DFT results

Formula & Space group & Case & Theory & Remark & Result & lab value \\
\hline
Mg3NiO4 & Pm-3m & - & HSE06, on the structure from r²SCAN & - & ion-clamped dielectric constant 3.53 & - \\
Lu2Hf2O7 & C2/m & - & Boltzmann equation in the hybrid HSE06 & - & fraction of the lattice thermal conductivity due to wave-like tunneling at 300 K with the HSE06 hybrid functional 5.64 %; ratio of largest to smallest principal lattice thermal conductivity at 300 K from the phonon Boltzmann equation at the HSE06 level 1.09; lattice contribution to the thermal conductivity at 300 K, minimized over direction (Boltzmann equation, HSE06 hybrid functional) 5.33 W m-1 K-1; mean fractional phonon linewidth ⟨Γ/ω⟩ at T = 300 K from HSE06 3.1 %; orientationally averaged κ$_{ph}$ at T = 300 K from the BTE with HSE06 force constants 5.51 W m-1 K-1 & - \\
MnV2O5 & Cmcm & - & r²SCAN+U & - & Λ$_{50}$ (r2SCAN+U phonon BTE, 300 K) 58.6 nm; Γ$_{4ph}$/Γ$_{total}$ of heat-carrying phonons at 300 K (r2SCAN+U, BTE) 6.3 % & - \\
SnLa$_2$O$_5$ & Pnma & - & r²SCAN & - & G 52 GPa; Young's modulus of elasticity 138 GPa & - \\
Bi$_2$OS$_2$ & P4/nmm & - & full matrix elements in PBEsol, on HSE06's bands & - & electron mobility calculated with full electron–phonon matrix elements 300 cm2/V·s & - \\
chalcopyrite magnesium silicon arsenide & - & - & r²SCAN & - & volume per atom 23.4 Å3/atom & - \\
Bi$_4$Pb$_7$Se$_{13}$ & C2/m & - & r²SCAN+rVV10 & - & volume per atom 29.1 Å3/atom & volume 28.80 Å³/atom (300 K, diffraction) \\
Mn4Co5Ga & P4/mmm & - & r²SCAN, from the optical spectrum & - & Drude plasma frequency 3.21 eV & - \\
Ga$_4$Sr$_3$ & Immm & - & r²SCAN, for the best-conducting or the mean polarisation & above a zero of ε1 at 0.69 eV that is too damped to count & first plasmon energy E$_p$ (best-conducting or mean polarisation) 11.08 eV & - \\
PdInSn2 & Cmce & - & r²SCAN+rVV10 & - & compression modulus 81 GPa & - \\
Ca$_4$YO(BO$_3$)$_3$ (yttrium calcium oxoborate) & Cm & temperature: 300 & HSE & - & phonon thermal conductivity in the direction of highest conductivity at 300 K from HSE06 Boltzmann transport calculations 2.23 W m-1 K-1; orientation-averaged phonon thermal conductivity at 300 K excluding phonon-isotope scattering (BTE with the HSE06 hybrid functional) 1.90 W m-1 K-1; four-phonon scattering fraction for heat-carrying phonons at 300 K (BTE, HSE06) 29.0 %; phonon mean free path at 50% cumulative lattice thermal conductivity at 300 K (BTE, HSE06) 5.3 nm; lattice contribution to the a-axis thermal conductivity at 300 K (HSE06 + BTE) 1.69 W m-1 K-1; lattice thermal conductivity κ$_b$ at 300 K from HSE06 BTE calculations 1.66 W m-1 K-1 & thermal conductivity 2.6 W/(m K) (single crystal, along X, 293 K, along dielectric axis X) \\
TaBr$_4$Cl & P-1 & - & r²SCAN & - & volume per atom 33.0 Å3/atom & - \\
InZnAg$_3$(100) & P2$_1$/m & - & r²SCAN & - & specific surface energy 0.82 J/m² & - \\
Sr2CaTi3O9 & P4/mmm & - & HSE & - & volume per atom 11.7 Å3/atom & - \\
Ni$_6$Ti$_7$ & R-3m & - & r²SCAN & - & density 6.50 g/cm³; energy relative to competing phases 23 meV per atom; E$_{coh}$ 5.02 eV atom⁻¹; DOS at the Fermi level 1.02 per eV per atom & - \\
Nd2RhAg & P21/m & (100) surface & r²SCAN & - & E$_{vac}$ − E$_F$ 2.74 eV & - \\
In$_2$Ca$_5$Sb$_6$ & Pbam & - & r²SCAN+rVV10 & - & density 4.91 g/cm³; energy relative to competing phases -22 meV per atom; E$_{coh}$ 3.48 eV atom⁻¹ & density 4.9 g/cm³ (orthorhombic, calculated density) \\
Cu5Ge & R32 & - & r²SCAN & - & line resistivity at 8 nm linewidth and 300 K (square cross-section, r2SCAN with any spin-orbit coupling correction) 20.0 uOhm cm; τ$_{Drude}$ (300 K, r2SCAN, SOC-corrected where applicable) 13.3 fs; phonon-limited resistivity at 77 K from the Ziman formula (r2SCAN, including any spin-orbit correction) 1.53 uOhm cm; Drude plasma energy at the r2SCAN level, with any correction for the spin-orbit interaction 6.38 eV; relative increase in electron-phonon resistivity with temperature at 300 K in r²SCAN (spin-orbit correction included, if any) 0.356 % per K; maximum-to-minimum directional resistivity ratio from r2SCAN with any spin-orbit coupling correction 1.11 & - \\
ZrSiO4 & I41/amd & - & HSE & - & theoretical energy band gap 6.45 eV & band gap 7.1 eV (estimate from synchrotron-excited luminescence spectra) \\
PtIn6Ga2O8 & Fm-3m & - & TASK & - & theoretical difference between the minimum direct gap and the fundamental gap with the TASK functional 0.03 eV & - \\
Zr$_4$SrTe$_8$ & C2/m & - & r²SCAN+rVV10 & - & ratio of the two largest principal plasma energies (smaller/larger) 0.98; integrated solar absorptance A$_{sol}$ of an optically flat surface 67 %; visible light transmission (VLT) at 200 nm film thickness 2 %; −ε′/ε″ (555 nm) 0.00; spectral reflectance at 555 nm 21 %; ΔR between polarizations at 555 nm 7 points & - \\
NaAuO$_2$ (sodium aurate) & Cmcm & (110)-oriented surface & r²SCAN+rVV10 & - & specific surface energy 0.37 J/m² & - \\
SnGa$_2$MgN$_4$ & I-42m & - & r²SCAN with the gap of HSE06, with independent particles & - & maximum refractive index over all polarization directions at a wavelength of 532 nm 2.49 & - \\
CrTaO4 & I41md & - & r²SCAN & - & G 115 GPa; Young's modulus of elasticity 297 GPa & CrTaO4 (alloy, P42/mnm): shear modulus 107 GPa, Young's modulus 268 GPa \\
SrAl$_2$O$_7$B$_2$ & R-3c & - & DD-r²SCANH with spin-orbit coupling & - & theoretical energy band gap 8.94 eV & - \\
Zn$_2$Ni$_5$Ge & I4/mmm & - & r²SCAN & - & phonon-limited resistivity at 300 K along the most conductive direction (r2SCAN, with any spin-orbit correction) 10.46 uOhm cm & - \\
Rh5Cu & P-3m1 & - & r²SCAN, for the best-conducting or the mean polarisation & - & first plasmon energy E$_p$ (best-conducting or mean polarisation) 9.44 eV & - \\
Hf$_2$Ge(112) & I4/mcm & - & r²SCAN & - & specific surface energy 2.12 J/m² & - \\
In$_{11}$Cu$_2$Ni$_4$La$_5$ & Cmmm & - & phonons alone in r²SCAN, at 300 K & - & electron MFP at 300 K (r²SCAN, incl. SOC correction if any) 4.8 nm; phonon-limited electrical resistivity at 300 K (r2SCAN, including any spin-orbit correction) 87.35 uOhm cm & - \\
ilmenite-type zinc metatitanate & R-3 & - & perturbation theory (r²SCAN) & - & ion-clamped dielectric constant passed to AMSET 5.3 & - \\
Ag2MgMnO4 & P2/m & - & r²SCAN & - & G 48 GPa; Young's modulus of elasticity 130 GPa & - \\
V$_5$Cs$_2$O$_{13}$ & I4mm & - & r²SCAN+U & - & G 17 GPa; Young's modulus of elasticity 39 GPa & - \\